Calculated properties

| formula | symmetry | system | method | remark | result | expt. |
|---|---|---|---|---|---|---|
| zinc-blende GaP | - | (110) facet, slab thickness = 13.5 Å | HSE06@PBE | - | ionization potential 5.74 eV | ionisation energy 6.01 eV ((110) face) |
| H<sub>2</sub>CrO<sub>2</sub> | Cmc2<sub>1</sub> | 2D sheet, 1 monolayer | r2SCAN meta-GGA | not the ground state | magnetization M 0.80 μB per atom | - |
| MoGe2 | Pnma | (001) surface, 4.3 Å film | PW91 | - | electronic density of states near the Fermi level (within about 0.2 eV) 0.783 states/eV per atom | - |
| willemite-II Si<sub>3</sub>N<sub>4</sub> | - | substitutional In impurity at the Si site (In<sub>Si</sub>), 8.33% In-doped | DFT (PBEsol) | - | cell parameter a 6.555 Å; avg. dopant–NN distance (4 neighbors) 2.065 Å; ΔV/V (per-atom volumes) 4.607 % | - |
| MnFe<sub>2</sub>O<sub>4</sub> | I4<sub>1</sub>/amd | - | r2SCAN meta-GGA | - | calculated occupied-unoccupied gap 0.000 eV | - |
| PbAs<sub>2</sub>O<sub>6</sub> | P-31m | - | SevenNet-l3i5 (machine-learned potential) | - | E<sub>f</sub> -1.28 eV per atom | - |
| GaAl3N4 | P3m1 | (11-20) surface, 7.8 Å film | revPBE | - | ionization potential 5.47 eV | - |
| B6AsP2Sb3 | P31m | - | DFT (PBE) | - | atomic volume 15.3 Å^3/atom | - |
| Li<sub>2</sub>GeO<sub>3</sub> | Cmc2<sub>1</sub> | (100) facet, slab thickness = 14.4 Å | rigid-ion Morse (force field) | - | specific surface energy 0.73 J m-2 | - |
| Mg<sub>6</sub>Al<sub>3</sub>BS<sub>12</sub> | Pm | - | PBE+D3(BJ) | doubtful | harmonic average of the effective mass of holes over crystal directions 1.172 m_e | - |
| KNbF<sub>6</sub> | P4<sub>2</sub>/mcm | - | DFT (PBE) | - | cell parameter a 5.338 Å; lattice parameter c 10.02 Å | - |
| ordered NiSi<sub>0.5</sub>Ge<sub>0.5</sub> | Pmc2<sub>1</sub> | (010) facet, slab thickness = 11.3 Å | DFT (PBEsol) | - | specific surface energy 2.25 J m-2 | - |
| Na4ZrCO6 | C2 | (100) surface, 14.0 Å film | HSE06@PBE | - | calculated minimum vertical band gap 4.596 eV | - |
| 4H-C | - | (0001) facet, 16.5 Å thick hydrogen-passivated film | r2SCAN meta-GGA | - | EA 0.44 eV | - |
| CaBi<sub>2</sub> | Cmcm | (001) facet, slab thickness = 11.3 Å | rSCAN | - | work function φ 3.93 eV | - |
| HfZrO4 | Pc | - | DFT (PBE) | - | cell parameter a 5.166 Å; lattice parameter b 5.217 Å; lattice parameter c 5.351 Å; lattice angle β of the conventional cell 99.66 deg | - |
| Nb<sub>3</sub>NiZn | I4mm | - | PET-OMat-S (machine-learned potential) | - | B<sub>0</sub> 155 GPa | - |
| Li<sub>2</sub>ZrN<sub>2</sub> | P-3m1 | (10-11) facet, slab thickness = 10.0 Å | DFT (PBE) | doubtful: it includes the strain energy of another functional's geometry | specific surface energy 2.12 J m-2 | - |
| Hf1 S3 Se1 Ta1 | P3m1, no. 156 | Hf-site Nb (NbHf), substitution level 1/4 | PET-OMAD-S (machine-learned potential) | doubtful: it includes the strain energy of another functional's geometry | substitution energy 1.69 eV | - |
| rock-salt LuS | - | - | DFT (PBEsol) | - | electronic density of states near the Fermi level (within about 0.2 eV) 0.407 states/eV per atom; mean magnitude of the group velocity on the Fermi surface 9.478 10⁵ m/s | - |
| ZnGeN<sub>2</sub> | R3m | (11-20) facet, slab thickness = 8.1 Å | DFT (PBEsol) | - | EA 5.16 eV | - |
| Cd5S3Se2 | R3m | (11-20) surface, 4.3 Å film | PBE+D3(BJ) | - | EA 3.55 eV | - |
| cubic perovskite SrFeO<sub>3</sub> | - | substitutional La impurity at the Sr site (La<sub>Sr</sub>), 25% La-doped | HSEsol | - | total spin magnetic moment of the cell 17 Bohr magnetons; largest atomic spin magnetic moment 3.817 Bohr magnetons | - |
| Al<sub>4</sub>Ni<sub>3</sub>Ag | R-3m | - | EAM (force field) | doubtful: it relaxed to a cell whose proportions differ from the given one's by over 8% | elastic constant C<sub>44</sub> 34.49 GPa; highest Γ-point phonon frequency of the simulation cell 341.4 1/cm; ν<sub>VRH</sub> 0.342; longitudinal sound speed in the polycrystalline material 5.394 km/s; speed of sound (shear waves, polycrystal) 2.642 km/s; elastic Debye temperature θ<sub>D</sub> 359.9 K | - |